Computed values

- Cu3Au-type MnPt3(311) slab, 3.5 Å thin film: DFT-r2SCAN net magnetic moment 1.26 μB/atom
- barium tetrafluorobromate (BaBr2F8) (I-4), v_F⁰ (site 3 of 4), 44 atoms/cell: DFT-HSE06 calculated gap between filled and empty levels 2.760 eV, net spin moment of the cell 1 μB, largest spin moment on one atom 0.323 μB
- Mg5Pt6In (Immm), (001) surface, 18.8 Å film: optPBE-vdW surface energy 1.53 J/m2
- Rb2Na2ThO4 (C2/m), Pb_Na, substituted fraction x = 1/6: DFT (LDA) (remark: doubtful: the run may have ended in a false, metastable or unconverged electronic or spin state) net spin moment of the cell 0.002 μB, largest spin moment on one atom 0.000 μB
- Sr2AgO2Br(11-20) slab (R-3m), 8.0 Å thin film: r2SCAN+D3(BJ) ionization energy 4.02 eV
- Y2CoMnO6 (P2_1/c): AM05 net magnetic moment 0.60 μB/atom
- BaPd2Al5(010) slab (Immm), 7.3 Å thin film: r2SCAN+SOC calculated band gap 0.00 eV
- Zr4GeP2 (P21/m), neutral Zr vacancy (next to 2 Ge and 2 P), 28-atom cell, from the pure elements: DFT-HSE06 (remark: doubtful: it includes the strain energy of another functional's geometry) formation energy 3.51 eV
- WTiMo2Se8 (Pmm2): DFT-r2SCAN density of states within about 0.4 eV of the Fermi level 0.323 states/eV per atom
- SbSeCl (P21/m), neutral Se-on-Cl antisite, 24-atom cell, from the pure elements: HSE06+D3(BJ) (remark: doubtful: it includes the strain energy of another functional's geometry) formation energy 1.57 eV
- TaWO4 (Pmn2_1): DFT-PBEsol density of states within about 0.4 eV of the Fermi level 0.374 states/eV per atom, shear modulus (Hill average) 128.3 GPa, Young's modulus (Hill average) 335.3 GPa, Poisson's ratio (Hill average) 0.307, longitudinal speed of sound in a polycrystal 6.625 km/s, transverse speed of sound in a polycrystal 3.495 km/s
- copper antimony disulfide (CuSbS2) (C2/c), (110) face, 9.8 Å thin film: DFT-HSE06 calculated smallest direct gap 0.967 eV; vs experiment: bulk CuSbS2 (orthorhombic chalcostibite, Pnma): smallest direct gap 1.41 eV (powder, UV-VIS-NIR diffuse reflectance)